DFT results

## wurtzite cadmium sulphide, under +2.25% shear between [0001] and [11̄00]
PET-OMat-S+D3(BJ) (machine-learned potential) results
elastic strain energy: 0.529 meV atom⁻¹
shear stress τ: 0.314 GPa

## Sr₄MgCdP₂As₂ [Pm]
PBEsol results
K_0: 44 GPa

## GaAlNP [Pmn21]
MACE-MPA-0 (machine-learned potential) results
formation energy per atom: -0.49 eV atom⁻¹

## Rb2MnSnS4 [I-42m]
AM05 results
remark: doubtful: it includes the strain energy of another functional's geometry
formation energy per atom: -0.73 eV atom⁻¹

## Ni₃Se₄O₂ [R3]
LDA results
formation energy per atom: -0.29 eV atom⁻¹

## Ga₅B₃As₈ [R3m]
r2SCAN results
remark: without LO-TO splitting
ω_max(Γ): 644 cm⁻¹

## Zn-Y-Sc compound ZnY₂Sc [P4/mmm]
LDA results
density of states within about 0.2 eV of the Fermi energy: 1.444 states/eV per atom
mean Fermi velocity ⟨v_F⟩: 2.078 10⁵ m/s

## ordered ZrSi₀.₇₅Ge₁.₂₅ [Cm]
PET-MAD-S 1.6 (machine-learned potential) results
cell volume per atom: 17.8 Å^3/atom

## L12 Fe₃Ga, under +1.5% shear between [001] and [110]
r2SCAN results
lowest optical phonon frequency at Γ (imaginary shown as negative): 200.4 cm⁻¹

## Zr-Cu-Ag compound ZrCuAg [I4mm]
PBEsol results
density of states within about 0.2 eV of the Fermi energy: 0.529 states/eV per atom
mean Fermi velocity ⟨v_F⟩: 2.738 10⁵ m/s
G_Hill: 25.98 GPa
aggregate Young's modulus Y (VRH): 73.24 GPa
single-crystal elastic constant C11: 140.4 GPa
single-crystal elastic constant C12: 139.5 GPa

## lithium magnesium zinc hydride Li₂MgZnH₆ [R3]
evGW0@r²SCAN results
calculated energy gap: 4.63 eV

## rhombohedral bismuth ferrite [R3c], (101̄0) in-plane biaxial strain of -1%
r²SCAN+rVV10 results
total magnetic moment per atom: 0.00 μ_B/atom
expt.: BiFeO3 (perovskite): saturation moment per atom 0.01 μB (in a saturating field, 5 K, weak ferromagnetism of canted antiferromagnet, epitaxial film, SQUID magnetometry)

## SiWCN [P3m1]
PET-OMat-S (machine-learned potential) results
cell volume per atom: 11.1 Å^3/atom

## Zr2SSeTe2 [P3m1]
r²SCAN+D3(BJ) results
remark: without LO-TO splitting
ω_max(Γ): 307 cm⁻¹

## Au-Ag compound AuAg [Pmma]
PBEsol results
formation energy per atom: -0.05 eV atom⁻¹
expt.: Ag0.5Au0.5 (alloy, Fm-3m): formation enthalpy -0.95 kcal/mol (solid solution)

## InGa3P2Sb2 [C2]
PBEsol results
formation energy per atom: -0.20 eV atom⁻¹

## cubic germanium telluride [Fm3̄m]
PBEsol results
cell volume per atom: 25.8 Å^3/atom
expt.: volume 27.27 Å³/atom (diffraction)

## zinc silicate-II
r2SCAN results
lowest optical phonon frequency at Γ (imaginary shown as negative): 103.6 cm⁻¹

## CdHg₂ZnTeS₃ [Amm2]
HSE06 results
calculated energy gap: 0.91 eV

## Y3Au2In [P4/mmm], +2% biaxial strain in the (100) plane, other dimensions held
r2SCAN results
mean NN distance: 3.156 Å
shortest Au–neighbor distance in the first coordination shell: 3.106 Å
maximum first-shell bond length around gold: 3.179 Å

## HgCd₅Se₂Te₄ [P3m1]
PET-OMat-S (machine-learned potential) results
K_0: 36 GPa

## vanadium lead oxide VPbO₂ [R3̄m], +2% strain along the [112̄0] axis, no transverse cell relaxation
SevenNet-l3i5 (machine-learned potential) results
elastic strain energy: 2.422 meV atom⁻¹
uniaxial stress (+ tensile, − compressive): 2.510 GPa

## ZnAlSbS [R3m]
CAM-B3LYP results
calculated min. direct gap: 3.129 eV

## RbLaIn2I6 [R3]
PET-MAD-S 1.6 (machine-learned potential) results
K_0: 10 GPa

## As₂SSe₂ [C2/m]
PET-OMAD-S+D3(BJ) (machine-learned potential) results
remark: without LO-TO splitting
ω_max(Γ): 295 cm⁻¹

## Mo-Ru-Ni compound MoRuNi₂ [I4/mmm]
PET-OMat-S (machine-learned potential) results
K_0: 235 GPa

## Co-Au-Sn compound CoAuSn₄ [P4/mmm]
LAK results
density of states within about 0.2 eV of the Fermi energy: 0.500 states/eV per atom

## barium tantalum tin oxide Ba₂TaSnO₆ [P4/mmm]
PBEsol results
formation energy per atom: -2.65 eV atom⁻¹

## titanium tungsten carbide TiW₂C₂ [Immm]
HSE06 results
cell volume per atom: 11.6 Å^3/atom

## NbTi₂SiC₄ [P3m1]
MACE-MPA-0 (machine-learned potential) results
remark: without LO-TO splitting
ω_max(Γ): 562 cm⁻¹

## Hg₄MgS₄Se [R3m]
PBEsol results
G_Hill: 15.57 GPa
aggregate Young's modulus Y (VRH): 42.83 GPa
single-crystal elastic constant C11: 85.45 GPa
single-crystal elastic constant C12: 48.03 GPa
single-crystal elastic constant C13: 40.74 GPa
single-crystal elastic constant C33: 86.97 GPa

## strontium calcium telluride SrCa₅Te₆ [C2/m]
r2SCAN results
lowest optical phonon frequency at Γ (imaginary shown as negative): 72.42 cm⁻¹